hexagonal Co2Si (P-62m) was studied in BEEF-vdW, where its mean atomic volume equals 11.3 Å³/atom. Experimentally, Co2Si (Pnma) has a volume of 10.89 Å³/atom (diffraction).